| crystal | space group | system | functional | remark | ΔEf [eV/atom] | experiment |
|---|---|---|---|---|---|---|
| FeCoNiSi6 | Imm2 | - | DFT (PBEsol) | - | -0.52 | - |
| WReS4 | - | sheet | DFT-LDA | doubtful: it includes the strain energy of another functional's geometry | -0.71 | - |
| Ca2InSbO6 | P4/mmm | - | MACE-MPA-0+D3(BJ) (machine-learned potential) | - | -2.21 | - |
| Mg3Pd3As4 | P-43m | - | AM05 | - | -0.28 | - |
| Li4Ti5Fe3O16 | Cm | - | PBE+U | - | -2.80 | - |
| NbVS4 | P-6m2 | - | DFT-LDA | - | -1.10 | - |
| AlNO4 | P3_221 | - | SevenNet-l3i5+D3(BJ) (machine-learned potential) | - | -1.05 | - |
| Ge2SbGaTe5 | P3m1 | - | revPBE | doubtful: it includes the strain energy of another functional's geometry | -0.10 | - |
| CaSb2Co2O7 | C2 | - | PBE+U | - | -1.80 | - |
| Al2SbCl | P-6m2 | - | rev-vdW-DF2 | - | -0.14 | - |
| Ge3P4 | P6_3/m | - | PBE+D3(BJ) | doubtful: it includes the strain energy of another functional's geometry | 0.28 | - |
| Nd2HgSnO6 | P4/mmm | - | MACE-MPA-0 (machine-learned potential) | - | -1.83 | - |
| PtCoSi4 | R-3m | - | DFT (PBE) | - | -0.46 | - |
| GdYSi4 | I-4m2 | - | r2SCAN+rVV10 | doubtful: it includes the strain energy of another functional's geometry | -0.60 | - |
| Cr2NiZn | P4/mmm | - | DFT (PBEsol) | not the ground state | 0.37 | - |
| Co3IrSi4 | R3 | - | DFT-LDA | doubtful: it includes the strain energy of another functional's geometry | -0.73 | - |
| ZnSiPSb | Pmm2 | - | PET-MAD-S 1.6 (machine-learned potential) | - | -0.11 | - |
| behierite (BTaO4) | - | - | r2SCAN meta-GGA | - | -2.93 | - |
| ordered K0.5Cs0.5Cl0.5I0.5 | P4/mmm | - | DFT (PBEsol) | - | -1.76 | - |
| ordered VSe0.5Te0.5 | P-6m2 | - | DFT (PBEsol) | not the ground state | -0.29 | - |
| NaFeBr4 | P4/mmm | - | r2SCAN meta-GGA | - | -0.94 | - |
| Li2BiNbO6 | R-3 | - | TPSS | doubtful: it includes the strain energy of another functional's geometry | -1.90 | - |
| B2 TiCu | Pm-3m | relaxed from P4/mmm | DFT (PBE) | - | -0.05 | TiCu (P4/nmm): formation enthalpy -22.2 kJ/mol (powder, calorimetry) |
| SnWO5 | Pmn2_1 | - | r2SCAN meta-GGA | doubtful: it includes the strain energy of another functional's geometry | -1.96 | - |